KFeAs<sub>2</sub> (P2<sub>1</sub>/m, monoclinic)
functional: DFT-PBE
net moment: 0.0 μB per atom

Na<sub>2</sub>LiAlF<sub>6</sub> (Fm-3m, cubic)
functional: DFT-r2SCAN
net moment: 0.0 μB per atom

MgNiTc<sub>2</sub>O<sub>6</sub> (R3, rhombohedral)
functional: r2SCAN+U
net moment: 0.0 μB per atom

YTi<sub>2</sub>Si<sub>2</sub>C (P4/mmm, tetragonal)
functional: DFT-r2SCAN
net moment: 0.0 μB per atom

VCo<sub>2</sub>B<sub>4</sub> (P4<sub>2</sub>/mmc, tetragonal)
functional: DFT-r2SCAN
net moment: 0.0 μB per atom

Sm2Rh15 (C2/m)
functional: DFT-PBE
remark: 4f moments left out
net moment: 0.0 μB per atom

EuBeSi<sub>2</sub>N<sub>4</sub> (P-62c, hexagonal)
functional: DFT-r2SCAN
remark: the magnetic order is undecided
net moment: 0.9 μB per atom

KScH2As2O8 (C2/c)
functional: r2SCAN+rVV10
net moment: 0.0 μB per atom

C15b LaMgNi<sub>4</sub>
functional: DFT-r2SCAN
remark: the magnetic order is undecided
net moment: 0.1 μB per atom

TmNi3IrB4 (Pmn21)
functional: DFT-PBE
remark: 4f moments left out
net moment: 0.0 μB per atom

TlS (Pnma)
functional: r2SCAN+rVV10
net moment: 0.0 μB per atom

NaBi (I4<sub>1</sub>/amd, tetragonal)
functional: DFT-r2SCAN
net moment: 0.0 μB per atom

CeCu2Al7 (Cmmm)
functional: DFT-PBE
net moment: 0.0 μB per atom

Cs<sub>3</sub>TaSnAs<sub>4</sub> (Cmc2<sub>1</sub>, orthorhombic)
functional: DFT-r2SCAN
net moment: 0.0 μB per atom

ZrIrH<sub>7</sub> (C2/m, monoclinic)
functional: DFT-r2SCAN
net moment: 0.0 μB per atom

GdAsS (Pnma, orthorhombic)
functional: DFT-r2SCAN
net moment: 0.0 μB per atom

K<sub>2</sub>TlBiF<sub>6</sub> (P2<sub>1</sub>, monoclinic)
functional: r2SCAN+rVV10
net moment: 0.0 μB per atom

Cs<sub>2</sub>SF<sub>6</sub> (Pc, monoclinic)
functional: DFT-r2SCAN
net moment: 0.0 μB per atom

iron(II) chloride (Pnnm, orthorhombic)
functional: r2SCAN+U+rVV10
net moment: 0.0 μB per atom
expt.: FeCl2 (R-3m): saturation moment per atom 1.467 μB (single crystal, in a saturating field, 4.2 K, saturation magnetisation above the metamagnetic transition)

BaIn<sub>2</sub>P<sub>2</sub> (P6<sub>3</sub>/mmc, hexagonal)
functional: DFT-PBE
net moment: 0.0 μB per atom

ScBeGa (P6<sub>3</sub>/mmc, hexagonal)
functional: DFT-r2SCAN
net moment: 0.0 μB per atom

Ni9O10 (Cmmm)
functional: r2SCAN+U
net moment: 0.0 μB per atom

K<sub>2</sub>Mo<sub>2</sub>Br<sub>5</sub>Cl<sub>3</sub> (C2, monoclinic)
functional: DFT-r2SCAN
net moment: 0.0 μB per atom

lithium monoboride (P-42m, tetragonal)
functional: DFT-r2SCAN
net moment: 0.0 μB per atom

Rb2PbCl6 (Fm-3m)
functional: DFT-r2SCAN
net moment: 0.0 μB per atom

Tm3O4Br (Cmcm)
functional: DFT-PBE
remark: 4f moments left out
net moment: 0.0 μB per atom

copper bismuthate (I4cm, tetragonal)
functional: DFT-r2SCAN
net moment: 0.0 μB per atom

AuCdSn (P-3m1, trigonal)
functional: DFT-r2SCAN
net moment: 0.0 μB per atom

Hf2SnO6 (Cmmm)
functional: DFT-r2SCAN
net moment: 0.0 μB per atom

ZnAl2Sb2Te (Cm)
functional: HSEsol
net moment: 0.0 μB per atom

Ag<sub>2</sub>SeCl<sub>6</sub> (R-3, rhombohedral)
functional: rev-vdW-DF2
net moment: 0.0 μB per atom

Ac<sub>2</sub>CuO<sub>4</sub> (I4/mmm, tetragonal)
functional: DFT-HSE06
net moment: 0.0 μB per atom